DFT results

Crystal & Symmetry & Functional & Remark & Average volume per atom [Å^3/atom] & experimental value \\
\hline
rhombohedral Al2Cu3Co3 & R-3m, rhombohedral & SevenNet-l3i5 (machine-learned potential) & - & 11.8 & - \\
tetragonal HfZrBa2O6 & P4/mmm, tetragonal & GGA-PBE & - & 15.0 & - \\
rhombohedral LaI3 & R-3, rhombohedral & PET-MAD-S 1.6+D3(BJ) (machine-learned potential) & - & 48.2 & - \\
Ag & - & PET-MAD-S 1.6 (machine-learned potential) & - & 17.5 & volume = 17.05 Å³/atom (293 K, diffraction) \\
monoclinic NiCoSi2 & P21, monoclinic & GGA-PBEsol & - & 10.8 & - \\
monoclinic ordered Mg0.8Zn0.2O & C2/m, monoclinic & MACE-MPA-0+D3(BJ) (machine-learned potential) & - & 9.4 & - \\
GaSc2AlN4 & Pm & PET-OMat-S (machine-learned potential) & - & 12.8 & - \\
In2GaSb3 & Imm2 & r2SCAN meta-GGA & - & 33.0 & - \\
spinel CdCr2Se4 & Fd-3m & MACE-MPA-0 (machine-learned potential) & - & 23.2 & volume = 22.12 Å³/atom (diffraction) \\
trigonal MnCrTe2 & P-3m1, trigonal & MACE-MPA-0 (machine-learned potential) & doubtful: it relaxed to a cell whose proportions differ from the given one's by over 8% & 23.5 & - \\
triclinic Ga4Al2ZnAgHf4 & P-1, triclinic & GGA-PBE & - & 17.3 & - \\
rock-salt ZnO & Fm-3m & BLYP+D3 & - & 10.1 & ZnO (P63mc): volume = 11.90 Å³/atom (298 K, diffraction) \\
trigonal Ga2NAs & P3m1, trigonal & MACE-MPA-0 (machine-learned potential) & - & 17.3 & - \\
Li4Se3S & P3m1 & PET-OMat-S (machine-learned potential) & - & 18.7 & - \\
vacancy-ordered double perovskite Cs2TeBr6 & - & PBE+D3(BJ) & - & 36.6 & volume = 35.85 Å³/atom (diffraction) \\
tetragonal Ga2Te5 & I4/m, tetragonal & vdW-DF-C09 & - & 30.7 & - \\
triclinic Ga2Ag2S3Se & P1, triclinic & PET-OMat-S (machine-learned potential) & - & 23.0 & - \\
monoclinic SnSi2O6 & C2, monoclinic & MACE-MPA-0+D3(BJ) (machine-learned potential) & - & 14.1 & - \\
monoclinic PdPtSi2 & P21/m, monoclinic & GGA-PBEsol & - & 14.7 & - \\
tetragonal ordered Zr0.5Ti0.5O2 & I-4m2, tetragonal & DFT-LDA & - & 12.5 & - \\
trigonal SnTl2F6 & P-3m1, trigonal & PET-MAD-S 1.6 (machine-learned potential) & - & 16.8 & - \\
TaNbC2 & R-3m & GGA-PBEsol & - & 11.0 & - \\
tetragonal AgTe2Se & I4/mmm, tetragonal & GGA-PBEsol & - & 25.5 & - \\
MoO3-II & P21/m, monoclinic & rev-vdW-DF2 & - & 12.8 & MoO3 (Pnma): volume = 12.69 Å³/atom (diffraction) \\